First-principles data

According to PET-OMAD-S (machine-learned potential), SrTaP2O8 (C2/m, No. 12) (biaxially strained by +1% in the (001) plane) (remark: without LO-TO splitting) has a maximum zone-center phonon frequency (no LO-TO splitting) of 1165 1/cm.

According to HSE06, In3AlP2As2 (Amm2) (+1% uniaxial strain along [001]) has an a of 4.145 angstrom, a b-axis length of 8.319 angstrom, a unit-cell edge length c of 11.91 angstrom, a density ρ of 4.715 g/cm3, a mean nearest-neighbor separation of 2.501 angstrom and a min. P–1NN distance of 2.457 angstrom.

At the r2SCAN level, Na3TeF (Pm-3m) (+3.6% uniaxial strain along [111], other dimensions held) shows a mean nearest-neighbor separation of 2.550 angstrom, a min. F–1NN distance of 2.362 angstrom and a first-shell F bond distance (max.) of 2.362 angstrom.

At the HSE06 level, PbCdSSe (P3m1, No. 156) shows a calculated minimum direct energy gap of 2.131 eV.

At the AM05 level, YCo2P2 (I4/mmm, No. 139) (biaxially strained by -2.4% in the (100) plane) shows a total magnetic moment per atom of 0.24 μB/atom.

According to PBEsol, Rh3Pd2PtO6 (C2/m, No. 12) has a mean density of states in a window of roughly ±0.4 eV centred on EF of 0.270 states/eV per atom, an arithmetic mean of the Voigt and Reuss shear moduli of 59.02 GPa, a VRH Young's modulus of 162.0 GPa, a maximum phonon frequency at Γ (simulation cell) of 680.1 1/cm, an energy relative to the composition-weighted average of RhPdO2 and RhPtO2 in their R-3m forms of 1.793 meV atom⁻¹ and a polycrystalline Poisson's ratio ν (Hill average) of 0.372.

At the rVV10 level, InAlGa2TeSe3 (Cm, No. 8) shows a V/N of 28.6 Å³ per atom.

At the HSE06+D3 level, Sb2S2Se (R-3m, No. 166) shows a calculated minimum direct energy gap of 1.025 eV. As measured, Sb2S2Se (alloy, Pnma) has a band gap of 1.42 eV (film, optical transmission).